Within r²SCAN, clausthalite (PbSe) (+2.4% biaxial strain in the (110) plane) is found to have an average volume per atom of 30.4 Å³ per atom. In experiments on unstrained PbSe (Fm-3m), the volume is 28.45 Å³/atom (120 K, diffraction).